First-principles data

ZrTaFe₂ (#123) was studied in r2SCAN+SOC, where its net magnetic moment μ equals 0.35 Bohr magnetons per atom. Fe₃GaSi₂ (#191) was studied in TM, where its net magnetic moment μ equals 0.00 Bohr magnetons per atom. Within r2SCAN+rVV10, MnGa₄ (#229) ((001) biaxial strain, ε = -1%) is found to have a net magnetic moment μ of 0.00 Bohr magnetons per atom. MnCdTe₂ (#115) was studied in hybrid DFT (HSE06), where its net magnetic moment μ equals 1.25 Bohr magnetons per atom. stannite CuMn₂InSe₄ ((001) biaxial strain, ε = -0.75%) was studied in hybrid DFT (HSE06), where its net magnetic moment μ equals 0.00 Bohr magnetons per atom. rhombohedral bismuth iron oxide (#161) ((0001) plane strained biaxially by -3%, remaining dimensions unchanged) was studied in LAK, where its net magnetic moment μ equals 0.00 Bohr magnetons per atom. As measured, BiFeO3 (perovskite) has a saturation moment per atom of 0.01 μB (in a saturating field, 5 K, weak ferromagnetism of canted antiferromagnet, epitaxial film, SQUID magnetometry). Mn₃Mo (#71) ((001) biaxial strain, ε = -0.8%) was studied in WC, where its net magnetic moment μ equals 0.84 Bohr magnetons per atom. Within DFT (r2SCAN), Ca₂Co₃Au (#166) is found to have a net magnetic moment μ of 0.66 Bohr magnetons per atom. RhAg₂ (#139) was studied in r2SCAN+rVV10, where its net magnetic moment μ equals 0.26 Bohr magnetons per atom. FeIn₂Si (#194) was studied in DFT (LDA), where its net magnetic moment μ equals 0.23 Bohr magnetons per atom. Sc₂VAlN (#123) was studied in DFT (r2SCAN), where its net magnetic moment μ equals 0.36 Bohr magnetons per atom. Cs₂PuBr₆ (#164) was studied in DFT (r2SCAN), where its net magnetic moment μ equals 0.44 Bohr magnetons per atom. Within TM, MnNi7 (Fm-3m) (-2.25% biaxial strain in the (001) plane, other dimensions held) is found to have a net magnetic moment μ of 0.98 Bohr magnetons per atom. Within SOGGA, CoCu (#194) is found to have a net magnetic moment μ of 0.78 Bohr magnetons per atom. Within r2SCAN+rVV10, FeCo₂AlC (#123) is found to have a net magnetic moment μ of 0.79 Bohr magnetons per atom. Within PBEsol+SOC, Gd₂BiO₂ (#139) is found to have a net magnetic moment μ of 2.77 Bohr magnetons per atom. AgCuF₆ (#149) (sheared by +1.2% between the [11-20] and [1-100] axes) was studied in DFT (r2SCAN), where its net magnetic moment μ equals 0.00 Bohr magnetons per atom. TaVIr₂O₈ (#71) ((001) biaxial strain, ε = -0.5%) was studied in AM05, where its net magnetic moment μ equals 0.08 Bohr magnetons per atom. Within MS2, MoWOF₈ (#8) is found to have a net magnetic moment μ of 0.18 Bohr magnetons per atom. CsCl-type MnRh ((110) biaxial strain, ε = +0.8%) was studied in SCAN+rVV10, where its net magnetic moment μ equals 2.07 Bohr magnetons per atom. FeNi2Ge (Fm-3m) was studied in DFT (r2SCAN), where its net magnetic moment μ equals 0.89 Bohr magnetons per atom. Pr₂CuNi₃B₄ (#21) was studied in hybrid DFT (HSE06), where its net magnetic moment μ equals 0.59 Bohr magnetons per atom. Within PBEsol+SOC, Ti₃Mo₂Co (#123) is found to have a net magnetic moment μ of 0.04 Bohr magnetons per atom. Within vdW-DF-cx, Heusler Co₂MnGa ((111) biaxial strain, ε = +2%) is found to have a net magnetic moment μ of 1.03 Bohr magnetons per atom. Experiment gives unstrained Co2MnGa (cubic Heusler, Fm-3m) a saturation moment per atom of 1 μB. Within DFT (r2SCAN), Mn₂PtPd (#123) (remark: not the ground state) is found to have a net magnetic moment μ of 2.29 Bohr magnetons per atom. Ti₃Te₄ (#166) was studied in r2SCAN+rVV10, where its net magnetic moment μ equals 0.56 Bohr magnetons per atom. TaV2MoO6 (R3) was studied in DFT-PBEsol (remark: doubtful: it relaxed to a cell whose proportions differ from the given one's by over 8%), where its net magnetic moment μ equals 0.30 Bohr magnetons per atom. LaCoNiAs₂ (#119) (uniaxially strained by -2% along [001]) was studied in rMS-RPBEl (remark: doubtful: it relaxed to a cell whose proportions differ from the given one's by over 8%), where its net magnetic moment μ equals 0.34 Bohr magnetons per atom. full-Heusler Co₂FeSi ((001) biaxial strain, ε = +1.5%) was studied in r2SCAN+SOC, where its net magnetic moment μ equals 1.50 Bohr magnetons per atom. Measurements on unstrained Co2FeSi (Heusler L2_1, Fm-3m) find a saturation moment per atom of 1.5 μB (low temperature magnetometry). YCo₃B₂ (#191) (at the lattice parameters of ScCo₃B₂) was studied in revTPSS (remark: doubtful), where its net magnetic moment μ equals 0.00 Bohr magnetons per atom. Within DFT-PBEsol, Cd2Mn3SSe4 (R3m) (remark: not the ground state) is found to have a net magnetic moment μ of 1.50 Bohr magnetons per atom. Within rVV10, Co₃Pt₆Cu₂Ni (#12) is found to have a net magnetic moment μ of 0.62 Bohr magnetons per atom.